{"formula": "bixbyite-type S3Tm2", "xc": "vdW-DF-cx", "average volume per atom [A^3/atom]": 23.9, "measured": "volume 24.35 Å³/atom (diffraction)"}